First-principles data

1. KNaPH (P3m1): r²SCAN atomic volume 23.0 Å3/atom
2. Cu<sub>2</sub>O (Pn-3m), pressurized to 2 GPa: vdW-DF3-opt1 atomic volume 12.5 Å3/atom; vs measured: Cu2O (Pn-3m) at ambient pressure: volume 12.97 Å³/atom (diffraction)